r2SCAN gives AlZn5Y2 in Cmcm, orthorhombic a volume of 18.8 Å^3/atom.
r2SCAN predicts that Ag3Pd2 in P4/mmm, tetragonal has a volume of 16.4 Å^3/atom.
r2SCAN+U predicts that VCr2MnO8 in Cmmm, orthorhombic has a volume of 9.5 Å^3/atom.
r2SCAN predicts that Ba3In2Ga2 in Immm has a volume of 36.3 Å^3/atom.
r2SCAN gives TiHfAs in P4/nmm, tetragonal a volume of 17.2 Å^3/atom.
r2SCAN gives MgFeB4 in Pbam a volume of 8.5 Å^3/atom.
r2SCAN gives Zn2RhZr in Pmmn, orthorhombic a volume of 15.6 Å^3/atom.
r2SCAN+U predicts that NaCrO5P in C2/c, monoclinic has a volume of 10.6 Å^3/atom.
r2SCAN predicts that Y2TaRuSi2 in P-4m2 has a volume of 19.6 Å^3/atom.
r2SCAN gives IrNi3Hf4 in Pm, monoclinic a volume of 16.6 Å^3/atom.
r2SCAN gives Sn3Pt12Sc in P4/mmm, tetragonal a volume of 16.2 Å^3/atom.
r2SCAN+rVV10 predicts that Cs3LaSb2Te6 in C2/m has a volume of 40.3 Å^3/atom.
r2SCAN gives AuBiO2 in C2/m, monoclinic a volume of 18.1 Å^3/atom.
r2SCAN+U predicts that ZnNiF5 in C2/c has a volume of 11.6 Å^3/atom.
r2SCAN+U gives SnPuRbBr6 in P312, trigonal a volume of 41.1 Å^3/atom.
r2SCAN gives Pt4Ir in R-3m, rhombohedral a volume of 15.1 Å^3/atom.
r2SCAN+rVV10 predicts that CsMgCd3As3 in Pmm2 has a volume of 27.1 Å^3/atom.
r2SCAN predicts that Ni12GeSb3 in P4/mmm has a volume of 12.2 Å^3/atom.
r2SCAN predicts that WVSi4 in C2/m, monoclinic has a volume of 13.0 Å^3/atom.
r2SCAN+U predicts that LiCeTiO4 in P4/nmm has a volume of 12.2 Å^3/atom.
r2SCAN predicts that zirconia in Pbca, orthorhombic has a volume of 13.3 Å^3/atom. When ZrO2 (P21/c) is measured, the volume is 11.73 Å³/atom (298 K, diffraction).
r2SCAN predicts that Mn12Sc2P7 in P-6, hexagonal has a volume of 13.1 Å^3/atom.
r2SCAN gives Nb3WB4 in Pm a volume of 11.1 Å^3/atom.
r2SCAN predicts that Pt12MnY3 in P4/mmm, tetragonal has a volume of 16.6 Å^3/atom.
r2SCAN predicts that ZrFeRbS3 in Cmcm, orthorhombic has a volume of 23.0 Å^3/atom.
r2SCAN+rVV10 predicts that C13H15NOS2 in P2_1, monoclinic has a volume of 9.6 Å^3/atom.
r2SCAN predicts that NiCaAs2 in P4/nmm, tetragonal has a volume of 19.1 Å^3/atom.
r2SCAN gives SnIrAs in P2_1/c, monoclinic a volume of 20.3 Å^3/atom.
r2SCAN gives Ir2W3N in P4_132, cubic a volume of 13.3 Å^3/atom.
r2SCAN+U gives NpNiAg2O6 in R-3, rhombohedral a volume of 12.1 Å^3/atom.
r2SCAN gives dysprosium hexacyanocobaltate in P6_3/mmc, hexagonal a volume of 22.1 Å^3/atom.
r2SCAN gives Ba3Pd4In7 in C2/m a volume of 25.3 Å^3/atom.